- Li₂CaSiO₄ (I4̄2m): HSE06@PBE calculated band gap 7.25 eV
- AuInSTe (R3m): PET-OMAD-S (machine-learned potential) elastic stiffness coefficient c44 3.06 GPa
- Sn5Bi (R-3m), on the lattice of In5Bi: GGA-PBE electronic DOS in a window of about ±0.2 eV centered on the Fermi energy 0.468 states/eV per atom
- LaNbSe₆, 2D sheet: r²SCAN (remark: doubtful) workfunction 5.80 eV
- Mn₄PdO₅ (P2/m): r²SCAN net magnetic moment μ 0.00 μ_B/atom
- BiSe₃ (R3m): GGA-PBEsol electronic DOS in a window of about ±0.2 eV centered on the Fermi energy 0.689 states/eV per atom, mean Fermi velocity ⟨v_F⟩ 6.317 10⁵ m/s
- MnFeCo₆ (P4/mmm): PET-OMat-S (machine-learned potential) elastic stiffness coefficient c44 126.5 GPa
- Ge2OF5 (C2/m): GGA-PBEsol D_calc 4.718 g/cm³, mean distance to the closest neighbouring atom 1.845 Å, a-axis length 8.484 Å, b-axis length 6.210 Å, unit-cell parameter c 7.639 Å, angle between the a and c axes of the conventional cell 116.3 degrees
- TaSbS₅ (I4mm): GGA-PBEsol electronic DOS in a window of about ±0.2 eV centered on the Fermi energy 0.419 states/eV per atom
- NaLiMg₂F₆ (Amm2), (100) in-plane biaxial strain of -1%: PBEsol+D3 calculated band gap 6.97 eV
- NiCu2Zn (P4/mmm), +1% biaxial strain in the (001) plane: GGA-PBEsol calculated band gap 0.00 eV
- monoclinic CuF₂: PBE+D3 (remark: not the ground state) largest local spin magnetic moment μ_spin 0.730 μ_B [experimental value: ordered moment 0.75 μB (for Cu, at 1.9 K, by neutron diffraction, on a powder)]
- Al3As2Sb (Cm), +3% biaxial strain in the (001) plane: GW (G0W0@PBE) calculated band gap 1.58 eV
- TaGa₃ (I4/mmm): GGA-PBEsol (remark: doubtful) mean Fermi velocity ⟨v_F⟩ 3.743 10⁵ m/s
- trigonal Se (P3221): HSEsol calculated smallest direct gap 1.092 eV [experimental value: smallest direct gap 1.95 eV (at an unstated temperature)]
- pyrite-type RuS₂ (Pa3̄): GGA-PBE D_calc 6.098 g/cm³, mean distance to the closest neighbouring atom 2.262 Å, a-axis length 5.646 Å, average S-site bond length (4 nearest neighbors) 2.326 Å [experimental value: density 6.14 g/cm³ (C2 type), a = 5.614 Å (laurite)]